DFT results

[HSE06 hybrid DFT] V5Pt3 [P-4m2]: V/N = 13.8 A^3/atom
[Stillinger-Weber (force field)] Zn4STe3 [Amm2]: V/N = 26.1 A^3/atom
[SCAN+rVV10] Sn3As2P [C2/m]: V/N = 27.2 A^3/atom
[r²SCAN+D4] orthorhombic RbKCu2O2 [Amm2, #38]: V/N = 22.2 A^3/atom
[r2SCAN meta-GGA] monoclinic Sr4AgAu3Bi4 [Cm, #8]: V/N = 30.0 A^3/atom
[DFT (PBEsol)] monoclinic CaCuF4 [P21/c, #14]: V/N = 13.6 A^3/atom [observed: CaCuF4 (I4/mcm): volume = 12.43 Å³/atom (diffraction)]
[PET-OMAD-S (machine-learned potential)] Mo3CuAl4 [P4/mmm]: V/N = 14.5 A^3/atom
[r²SCAN+SOC] rhombohedral NaPt2Se3 [R-3m, #166]: V/N = 23.2 A^3/atom